DFT results

Formula  Space group  Case  measured  Theory  Remark  Result
Fr<sub>2</sub>Na<sub>3</sub>Br<sub>5</sub>  C2/m, #12  (010) slab, film thickness 4.7 Å  -  DFT-HSE06  -  average nearest-neighbor distance ⟨d<sub>NN</sub>⟩ 2.980 angstrom; extent of the slab's atomic coordinates along the surface normal 3.831 angstrom; shortest nearest-neighbor distance 2.791 angstrom
Te4O9  R-3  -  a = 9.32, c = 14.486 Å (diffraction)  r2SCAN+D3(BJ)  -  cell length a 9.314 angstrom; c lattice constant 14.49 angstrom
Hf<sub>6</sub>TiN<sub>7</sub>  R-3m, #166  zirconium dopant on a hafnium site (site 1 of 3), Zr doping level: 5.56%  -  DFT-r2SCAN  -  average DOS within approximately ±0.4 eV of the Fermi level 0.319 states/eV per atom
CdHgMg2SSe3  Cm  -  -  PET-OMAD-S (machine-learned potential)  -  volume per atom 26.4 Å³/atom
ordered Cd<sub>0.8</sub>Zn<sub>0.2</sub>Se<sub>0.4</sub>Te<sub>0.6</sub>  R3m, #160  (11-20) slab, film thickness 4.4 Å  -  DFT-r2SCAN  -  E<sub>surf</sub> 0.24 J m-2
Mg<sub>7</sub>In<sub>2</sub>Ga<sub>2</sub>  C2/m, #12  (100) slab, film thickness 10.3 Å  -  DFT-PBEsol  -  work function Φ 3.72 eV
Pd<sub>4</sub>AgAu<sub>3</sub>Zn<sub>2</sub>  Amm2, #38  -  -  DFT-r2SCAN  -  average DOS within approximately ±0.4 eV of the Fermi level 0.255 states/eV per atom; arithmetic mean of the Voigt and Reuss shear moduli 43.16 GPa; E<sub>Hill</sub> 118.4 GPa; mixing energy relative to Pd<sub>2</sub>Au<sub>2</sub>Zn and Pd<sub>2</sub>Ag<sub>2</sub>Zn in the I4/mmm structure -13.73 meV per atom; ν<sub>VRH</sub> 0.371; longitudinal sound velocity v<sub>l</sub> (polycrystalline) 3.960 km/s
CoSeS  P2<sub>1</sub>3, #198  oxygen dopant on a sulfur site, site fraction 1/8  -  GAM  -  average DOS within approximately ±0.4 eV of the Fermi level 0.754 states/eV per atom
ordered Cd<sub>0.2</sub>Hg<sub>0.8</sub>S<sub>0.2</sub>Se<sub>0.8</sub>  Imm2, #44  -  -  DFT-r2SCAN  -  cell length a 4.342 angstrom; b 4.343 angstrom; c lattice constant 30.43 angstrom
Ge<sub>2</sub>Si<sub>5</sub>  C2/m, #12  tin dopant on a silicon site (site 3 of 5), site fraction 1/30  -  DFT-HSE06  -  calculated maximum bandgap in the neighbourhood of the Fermi energy 1.036 eV; calculated occupied-unoccupied gap 1.036 eV
La<sub>9</sub>In<sub>3</sub>N<sub>2</sub>  P-3m1, #164  tin dopant on an indium site (site 2 of 2), site fraction 1/6  -  AM05  -  average DOS within approximately ±0.4 eV of the Fermi level 0.899 states/eV per atom
Pd<sub>2</sub>AgSn<sub>4</sub>  R-3m, #166  -  -  r2SCAN+D3(BJ)  -  volume per atom 21.6 Å³/atom
high-pressure delta-vanadia  -  ruthenium dopant on a vanadium site, site fraction 1/8  -  DFT-PBEsol  -  total magnetization of the cell 3 μ_B
RbTlIn<sub>2</sub>I<sub>4</sub>  P2/m, #10  -  -  optB88-vdW  -  volume per atom 45.0 Å³/atom
Hf<sub>2</sub>Ti<sub>3</sub>Rh  R-3m, #166  neutral rhodium vacancy, 24-atom supercell, referenced to the pure elements  -  DFT-r2SCAN  -  E<sub>form</sub> 3.94 eV
Hf<sub>3</sub>TaRu<sub>2</sub>  P4/mmm, #123  neutral hafnium vacancy (8-fold site), 24-atom supercell, referenced to the pure elements  -  DFT-HSE06  doubtful: it includes the strain energy of another functional's geometry  E<sub>form</sub> 4.81 eV
Co<sub>2</sub>Pd  P-62m, #189  (10-10) slab, film thickness 11.7 Å  -  DFT-PBEsol  -  average DOS within approximately ±0.2 eV of the Fermi level 1.113 states/eV per atom; spin polarisation of the electronic states near the Fermi level -70.54 %; highest spin magnetic moment among all atomic sites 1.986 μ_B
HgZn<sub>2</sub>S<sub>3</sub>  Fdd2, #43  (010) slab, film thickness 17.6 Å  -  Stillinger-Weber (force field)  -  E<sub>surf</sub> 0.92 J m-2
Sc2Au2Zn3  -  (100) film, about 9 Å thick (on the ordered crystal's own axes), with Ag for the outermost Au  -  DFT-PBEsol  -  average DOS within approximately ±0.2 eV of the Fermi level 0.843 states/eV per atom
TiMo4S8Se2  -  Re substituting for Mo (site 2 of 4) in a sheet, 1 in 8  -  DFT (LDA)  -  calculated maximum bandgap in the neighbourhood of the Fermi energy 0.984 eV; calculated occupied-unoccupied gap 0.000 eV
Be<sub>3</sub>HgSe<sub>4</sub>  P-43m, #215  -  -  DFT-PBEsol  -  direction-averaged hole mass m<sub>h</sub> (harmonic mean) 0.361 mₑ; mixing energy relative to HgSe and BeSe in the F-43m structure 82.29 meV per atom
silicon dichloride  Pnma, #62  neutral silicon self-interstitial, supercell of 24 atoms  -  DFT-PBEsol  -  calculated maximum bandgap in the neighbourhood of the Fermi energy 1.457 eV; calculated occupied-unoccupied gap 1.457 eV
potassium uranate  I4/mmm, #139  (001) slab, film thickness 6.6 Å  -  PBEsol+SOC  -  ionization energy 3.35 eV
RbCuC<sub>2</sub>  P4<sub>2</sub>/mmc, #131  nitrogen dopant on a carbon site, site fraction 1/16  -  SevenNet-l3i5 (machine-learned potential)  -  ΔE<sub>sub</sub> -2.04 eV
chalcopyrite magnesium germanium phosphide  -  tin dopant on a phosphorus site, site fraction 1/16  -  SevenNet-l3i5 (machine-learned potential)  -  ΔE<sub>sub</sub> 1.45 eV
ZrNb<sub>4</sub>Mn<sub>5</sub>  P4/mmm, #123  -  -  MACE-MPA-0 (machine-learned potential)  -  bulk elastic modulus 203 GPa
ScTaS<sub>4</sub>  P2/m, #10  -  -  HSE06+D3  -  cell length a 5.912 angstrom; b 3.531 angstrom; c lattice constant 6.199 angstrom; volumetric mass density 4.545 g/cm³; average nearest-neighbor distance ⟨d<sub>NN</sub>⟩ 2.450 angstrom; conventional unit-cell parameter β 90.03 °
Mn<sub>5</sub>Fe<sub>2</sub>Ni<sub>3</sub>  Cmmm, #65  -  -  DFT-r2SCAN  doubtful: this method may have relaxed the cell to another structure than the given one  net magnetization 2.67 μB/atom
TiVSi<sub>4</sub>  C2/m, #12  (001) slab, film thickness 7.1 Å  -  GAM  -  average DOS within approximately ±0.2 eV of the Fermi level 0.387 states/eV per atom
β-KP<sub>2</sub>SbSe<sub>6</sub>  P2<sub>1</sub>, #4  neutral selenium-on-antimony antisite, 40-atom supercell, referenced to the pure elements  -  DFT-r2SCAN  -  E<sub>form</sub> 1.86 eV
Sr<sub>3</sub>Mg<sub>2</sub>Cu<sub>2</sub>As<sub>4</sub>  P-3m1, #164  indium dopant on a magnesium site, site fraction 1/8  -  PET-OMat-S (machine-learned potential)  -  ΔE<sub>sub</sub> 1.31 eV
GdCrO4  -  (110) film, about 10 Å thick, with Se for the outermost O  -  DFT-PBEsol  -  work function Φ 5.05 eV